First-principles data

compound & symmetry & case & theory & remark & work function [eV] & experimental value \\
\hline
LuLaTe6 & - & Se substituting for Te (next to 1 La and 4 Lu) in a sheet, under +2.4% of biaxial strain in its plane, 8.33% Se & DFT (PBEsol) & - & 5.13 & - \\
monoclinic TiSnS4 & C2/m, #12 & 2D slab, thickness of 2 layers & optB86b-vdW & - & 6.47 & - \\
Fe2PtPd & Pmmm & (110) surface, 4.3 Å film & DFT-LDA & - & 5.12 & - \\
monoclinic Ta2W2Mo(010) surface & Cm, #8 & 4.5 Å thick layer & DFT (PBEsol) & - & 4.65 & - \\
tetragonal Cu2STe & P4mm, #99 & 2D slab, thickness 1 layer & PBE+D3 & doubtful & 6.14 & - \\
1T-NiTe2(10-10) surface & - & 16.6 Å thick layer & DFT (PBEsol) & - & 4.82 & NiTe2 (P-3m1): work function 4.5 eV (single crystal, (0001) face, 300 K, low-energy cutoff in two-photon photoemission) \\
orthorhombic NiSi(001) surface & Pmmn, #59 & 14.0 Å thick layer & DFT (PBEsol) & - & 4.58 & NiSi (Pnma): work function 4.82 eV \\
monoclinic TaMoSe4 & Cm, #8 & 2D slab, thickness of 5 layers & r2SCAN+rVV10 & - & 5.69 & - \\
CuTiO2 & R-3m & (11-20) surface, 5.8 Å film & DFT (PBEsol) & - & 3.35 & - \\
orthorhombic Al2Cu(001) surface & Immm, #71 & 4.1 Å thick layer & DFT (PBEsol) & - & 4.45 & - \\
B19 WIr(100) surface & - & 11.1 Å thick layer & r2SCAN meta-GGA & - & 5.04 & - \\
orthorhombic CuSn4(110) surface & Ccce, #68 & 8.3 Å thick layer & PBE+D3 & - & 3.96 & - \\
orthorhombic PtIrSi2(100) surface & Pmn21, #31 & 3.5 Å thick layer & DFT (PBEsol) & - & 4.70 & - \\
tetragonal TaNiAl2(100) surface & I-4m2, #119 & 5.7 Å thick layer & PW91 & - & 4.34 & - \\
orthorhombic NiB(001) surface & Cmcm, #63 & 6.0 Å thick layer & DFT (PBEsol) & - & 5.31 & - \\
BiMoN3 & - & C_N defect (1-fold site) in a sheet, x_C = 6.67% & DFT (PBE) & doubtful & 7.85 & - \\